Task: estimate the revTPSS result for ZrTa2Hf3 (P4/mmm).
Answer: calculated VBM–CBM gap 0.00 eV

In experiments on GaAl2N3 (alloy, P63mc), the band gap is 4.87 eV (film, optical transmittance and reflectance).
Q: What does HSE06 hybrid DFT give for GaAl2N3 (Immm) (-0.75% biaxial strain in the (010) plane)?
A: The calculated VBM–CBM gap is 4.15 eV.

Task: estimate the HISS result for Zn2Sn2AsBiSb2 (C2) (remark: doubtful).
Answer: calculated VBM–CBM gap 0.37 eV

Q: What does DD-r²SCANH give for Mg2CdZnSe3S (Cm)?
A: The calculated VBM–CBM gap is 3.48 eV.

Task: estimate the B1WC result for NaS (C2/m).
Answer: calculated VBM–CBM gap 2.50 eV

Q: What does HSE06 hybrid DFT give for Gd3RbTl2S6 (C2/m)?
A: The calculated VBM–CBM gap is 2.42 eV.

Task: estimate the DD-PBE0 result for Rb2LiBi (Cmcm).
Answer: calculated VBM–CBM gap 0.98 eV

Task: estimate the r²SCAN+rVV10 result for Zr3TeS3Se2 (Cm).
Answer: calculated VBM–CBM gap 0.18 eV